DFT results

crystal & symmetry & case & theory & remark & magnetic moment [μB/atom] & measured \\
\hline
Cu5Co3Ni6 & Cm & - & DFT-r2SCAN & - & 0.66 & - \\
monoclinic ordered MnSi$_{0.5}$Ge$_{0.5}$ & P2$_1$ & - & DFT-r2SCAN & - & 1.07 & MnSi0.5Ge0.5 (alloy, B20 cubic chiral, P213): saturation moment per atom 0.5 μB (high-field magnetization) \\
rhombohedral MnV$_3$Zn$_2$O$_8$ & R$\bar{3}$m & +1.5% equibiaxial strain in (0001), other strain components zero & DFT-r2SCAN & - & 0.71 & - \\
cupric molybdate-III & - & - & DFT-HSE06 & not the ground state & 0.17 & - \\
Sr3MnFeO7 & I4mm & - & r2SCAN+rVV10 & - & 0.57 & - \\
trigonal Fe$_3$Mn$_8$Nb & P3m1 & fixed NbMn$_8$Ru$_3$ cell & DFT-r2SCAN & doubtful & 1.51 & - \\
trigonal RhZnF$_6$ & P$\bar{3}$ & - & optPBE-vdW & - & 0.12 & - \\
MnFe2In & P4/mmm & - & DFT-PBEsol & - & 1.93 & - \\
Mg5Mn2Se3Te4 & R3m & - & DFT-HSE06 & - & 0.71 & - \\
monoclinic CrMnB$_8$ & P2/m & - & DFT-r2SCAN & - & 0.08 & - \\
Mn3Sn & Fm-3m & -1.5% uniaxial strain along [001] & BLYP & not the ground state & 1.64 & - \\
rhombohedral RuLaBa$_2$O$_6$ & R$\bar{3}$ & ε_[1$\bar{1}$00] = +1.6%, uniaxial & mBJ & - & 0.30 & - \\
monoclinic H$_4$MnO$_2$Cl$_2$ & C2/m & ε_[001] = +3%, uniaxial & DFT-r2SCAN & not the ground state & 0.56 & - \\
triclinic Cu$_2$AgCo$_9$ & P$\bar{1}$ & ordering with P$\bar{1}$ symmetry, 67% of pairs unlike & DFT-HSE06 & - & 1.47 & - \\
tetragonal CoIrTi$_4$ & P4/mmm & - & AM05+SOC & doubtful: the run may have ended in a false, metastable or unconverged electronic or spin state & 0.00 & - \\
YCr2AlO6 & R3 & R3 order with 12% unlike pairs & DFT-r2SCAN & not the ground state & 0.60 & - \\